DFT results

| compound | space group | case | functional | remark | result | lab value |
|---|---|---|---|---|---|---|
| Ge3S2Sn2Te3 | Cm | [100] axis strained uniaxially by -0.5% | hybrid DFT (HSE06) | - | wavenumber of the lowest-lying optical phonon at the Brillouin zone centre (negative if imaginary) 34.21 cm-1 | - |
| CdMgSc8Zr2 | I4/mmm | - | DFT (LDA) | doubtful: it includes the strain energy of another functional's geometry | E_f 0.0 eV atom⁻¹ | - |
| hexagonal palladium silicide | - | - | hybrid DFT (HSE06) | - | average volume per atom 14 A^3/atom | volume 13.94 Å³/atom (diffraction) |
| zinc-blende magnesium telluride | - | [001] axis strained uniaxially by -1% | LAK | - | E_strain 0.272 meV/atom; uniaxial tensile stress (negative in compression) -0.246 GPa | - |